According to DFT (PBEsol), hexagonal sodium tantalum selenide NaTaSe$_{2}$ [P$\bar{6}$m2] has a volume of 20.0 Å³ per atom. According to DFT (PBEsol), orthorhombic ordered Ta$_{0.5}$Nb$_{0.5}$Bi [Pmm2] ((010) in-plane biaxial strain of -1%) has a volume of 22.2 Å³ per atom. At the hybrid DFT (HSE06) level, Ta4AlW5 [P4/mmm] (+1% biaxial strain in the (001) plane) shows a volume of 16.7 Å³ per atom. According to DFT (r2SCAN), Co2CuAl [I4/mmm] has a volume of 11.8 Å³ per atom. According to N12, orthorhombic scandium molybdenum boride ScMoB$_{2}$ [Amm2] has a volume of 11.2 Å³ per atom. At the DFT (LDA) level, tetragonal intermetallic Zr$_{3}$AgZn$_{2}$ [P4/mmm] (remark: doubtful: it relaxed to a cell whose proportions differ from the given one's by over 8%) shows a volume of 17.6 Å³ per atom. At the PET-OMAD-S+D3(BJ) (machine-learned potential) level, rhombohedral ordered ZnS$_{0.5}$Te$_{0.5}$ [R3m] ((10$\bar{1}$0) in-plane biaxial strain of +1%) shows a volume of 22.9 Å³ per atom. According to DFT (r2SCAN), BaSr2ZnSi2O8 [P-3m1] (-0.75% biaxial strain in the (11-20) plane) has a volume of 13.1 Å³ per atom. According to HSE06+D3(BJ), beta-arsenic telluride [R$\bar{3}$m] ((0001) in-plane biaxial strain of -0.8%) has a volume of 25.8 Å³ per atom. Experiment gives unstrained As2Te3 (C2/m) a volume of 28.35 Å³/atom (300 K, diffraction). According to PET-OMAD-S (machine-learned potential), Li3Lu2ScPt3Si3 [Imm2] has a volume of 15.4 Å³ per atom. According to DFT (r2SCAN), orthorhombic AlB$_{3}$P$_{2}$Sb$_{2}$ [Cmm2] has a volume of 17.0 Å³ per atom. At the PET-OMAD-S (machine-learned potential) level, trigonal yttrium zirconium nitride Y$_{2}$ZrN$_{3}$ [P$\bar{3}$m1] (pressure: 4 GPa) shows a volume of 13.0 Å³ per atom. At the PET-MAD-S 1.6 (machine-learned potential) level, GaAl2P3 [P3m1] shows a volume of 20.4 Å³ per atom. At the HSE12s level, orthorhombic intermetallic ScNi$_{4}$In [Cmmm] shows a volume of 14.2 Å³ per atom. According to DFT (PBEsol), tetragonal intermetallic Pt$_{4}$CuAl$_{3}$ [P4/mmm] has a volume of 14.0 Å³ per atom. At the DFT (r2SCAN) level, rhombohedral lanthanum rhodium germanide La$_{2}$Rh$_{3}$Ge [R$\bar{3}$m] ((0001) in-plane biaxial strain of -1.5%) shows a volume of 18.6 Å³ per atom. According to optB86b-vdW, trigonal tantalum cobalt arsenide TaCo$_{2}$As$_{2}$ [P$\bar{3}$m1] has a volume of 14.8 Å³ per atom. At the DFT (r2SCAN) level, rhombohedral intermetallic FeCo$_{3}$ [R$\bar{3}$m] shows a volume of 11.1 Å³ per atom. At the DFT (LDA) level, monoclinic ordered In0.5Ga0.5Te0.25Se0.25S0.5 [Cm, No. 8] shows a volume of 25.9 Å³ per atom. At the DFT (PBEsol) level, monoclinic RbGeH$_{2}$ [C2] shows a volume of 23.7 Å³ per atom. At the DFT (PBEsol) level, hexagonal titanium zinc telluride Ti$_{6}$ZnTe$_{2}$ [P$\bar{6}$2m] shows a volume of 17.4 Å³ per atom. At the hybrid DFT (HSE06) level, rhombohedral yttrium nitride Y$_{2}$N [R$\bar{3}$m] shows a volume of 20.8 Å³ per atom. At the revPBE0 level, orthorhombic lithium rhodium oxide Li$_{3}$RhO$_{4}$ [Cmmm] ((010) in-plane biaxial strain of +1%) shows a volume of 9.1 Å³ per atom. According to DFT (PBEsol), TaNbAs2 [Imm2] has a volume of 17.1 Å³ per atom. According to PET-MAD-S 1.6 (machine-learned potential), triclinic ordered CsAsTe0.5S0.5Se2 [P1, No. 1] has a volume of 34.5 Å³ per atom. At the DFT (LDA) level, tetragonal B2 Rh2 Zn1 [I4/mmm] shows a volume of 10.5 Å³ per atom. At the SevenNet-l3i5 (machine-learned potential) level, LiAuTe2 [P3m1] shows a volume of 27.8 Å³ per atom. According to hybrid DFT (HSE06), Cs2BiOF5 [I4mm] has a volume of 24.0 Å³ per atom. According to DFT (r2SCAN), Ni3Sn-type LaAl3 [P63/mmc] has a volume of 22.5 Å³ per atom. According to DFT (r2SCAN), Ti2Se [P63/mmc] (-2.4% biaxial strain in the (0001) plane) has a volume of 16.9 Å³ per atom. Measurements on unstrained Ti2Se (Pnnm) find a volume of 16.46 Å³/atom (diffraction). At the hybrid DFT (HSE06) level, tetragonal Ru$_{4}$Ti$_{4}$C$_{3}$N [I4mm] shows a volume of 11.2 Å³ per atom. According to hybrid DFT (HSE06), orthorhombic lanthanum cobalt rhodium silicide La$_{2}$CoRhSi$_{6}$ [Amm2] has a volume of 17.1 Å³ per atom.